* ZnNa2GeO4 [No. 7]: r2SCAN, for one domain at 0 K size of the longitudinal piezoelectric coefficient d along c 16.9 pC/N
* AgScS2 [Pnma]: r2SCAN with independent particles and HSE06's gap, at long wavelengths long-wave birefringence by independent particles 0.086, long-wave refractive index by independent particles 2.69
* GaSrKH6 [No. 216]: the Bethe-Salpeter equation (on r2SCAN's bands) binding energy of the lowest singlet exciton by the Bethe-Salpeter equation 0.733 eV, height of the first bright exciton above the lowest singlet 581 meV, separation of the lowest singlet from the first that isn't dark 581 meV, height of the lowest singlet exciton above the lowest triplet 418.8 meV
* Pb6CdAuBa2 [No. 38]: r²SCAN lowest optical vibration 19 cm⁻¹, highest vibration at Γ, without the longitudinal shift 133 cm⁻¹, frequency of Ba in step with its own copies 51 cm⁻¹
* RhSrN [No. 131]: linear response in PBEsol electron-phonon coupling λ 0.26
* BiAuTe [P3m1]: r2SCAN+D4 density 10.98 g/cm³, energy above competing phases 42 meV/atom, states at Fermi level 0.35 per eV per atom
* Cs2HfF6 [Amm2]: HSE06 theoretical band gap 7.82 eV
* HfPbBa2O6 [No. 225]: r²SCAN density 8.31 g/cm³, cohesive energy 5.82 eV/atom
* ScPtGe [Pnma]: r²SCAN volume 17.4 Å³/atom
* Sr3As11P3 [P21]: r2SCAN+rVV10 lowest optical vibration at Γ 29 cm⁻¹, highest vibration at Γ, with the longitudinal shift 360 cm⁻¹
* 2H-WS2 [P63/mmc]: HSE06 theoretical least direct gap 2.28 eV; vs expt.: smallest direct gap 1.97 eV (spectroscopic ellipsometry)
* CuZnC3N3 [No. 46]: r²SCAN volume 23.5 Å³/atom
* OsK2O2Cl4 [No. 139], (112) facet: r2SCAN+rVV10 surface energy 0.21 J/m2
* rubidium tribromide [No. 62]: r²SCAN (remark: without LO-TO splitting) top optical phonon 211 cm-1
* MgRhCuSn [F-43m]: r2SCAN+rVV10 volume 15.5 Å³/atom
* SrHgSi [Imma]: r²SCAN density 6.80 g/cm³, energy above competing phases -8 meV/atom, cohesive energy 2.81 eV/atom, states at Fermi level 0.37 per eV per atom